formula; space group; case; experiment; method; remark; result
Hf-Zr-V-Re compound HfZrVRe3; P63mc; -; -; PBE; -; density of states within about 0.4 eV of the Fermi level 0.789 states/eV per atom
B1 aluminum arsenide; -; -; AlAs (zinc blende, F-43m): highest zone-centre phonon = 363 cm⁻¹ (Raman); PBEsol; without LO-TO splitting; highest zone-center phonon 195 cm-1
MgSnCSe; R3m; -; -; LDA; -; "elastic constant C44 4.00 GPa; Poisson's ratio (Hill average) 0.383; longitudinal speed of sound in a polycrystal 3.930 km/s; transverse speed of sound in a polycrystal 1.714 km/s; elastic Debye temperature 207.3 K"
TiRuO4; P-421m; -0.5% uniaxial strain along [001]; -; PBE; without LO-TO splitting; highest zone-center phonon 701 cm-1
HfSi (hafnium monosilicide); Cmmm; -; HfSi (FeB type, Pnma): density = 10.27 g/cm³; PBEsol; -; "density 10.12 g/cm³; mean distance to the nearest neighbour 2.716 Å; lattice constant a 3.861 Å; lattice constant c 3.821 Å; mean distance from the Hf site to its 12 nearest neighbours 2.902 Å"
InGaNAs; P3m1; +1% uniaxial deformation along [0001]; -; PBEsol; -; "density of states within about 0.2 eV of the Fermi level 0.115 states/eV per atom; energy relative to the unstrained cell 0.764 meV/atom; uniaxial stress, positive in tension 1.538 GPa"
Sr-La compound SrLa; R-3m; -; -; PET-MAD-S 1.6 (machine-learned potential); -; bulk modulus 16 GPa
ordered Sn0.75Ge0.25; P-4m2; biaxial ε∥ = -0.8%, (001) plane; -; PBE; -; "lattice constant a 4.514 Å; lattice constant c 6.496 Å; density 5.379 g/cm³; mean distance to the nearest neighbour 2.751 Å; shortest distance from Sn to its first shell of neighbours 2.721 Å; longest distance from Sn to its first shell of neighbours 2.842 Å"
CaCl2 (calcium chloride); Fm-3m; -; -; PET-MAD-S 1.6 (machine-learned potential); -; bulk modulus 45 GPa
CaC2-type barium peroxide; -; -; highest zone-centre phonon = 843 cm⁻¹ (powder, Raman); PBE; without LO-TO splitting; highest zone-center phonon 875 cm-1
HfO2; P42/nmc; +0.8% uniaxial strain along [100]; unstrained HfO2 (phase not stated): smallest direct gap = 5.9 eV; GW (G0W0 from PBE); -; calculated smallest direct gap 6.205 eV
ordered Cs0.5Rb0.5SnCl3; P4/mmm; P = 1 GPa; -; PBEsol; -; calculated band gap 0.31 eV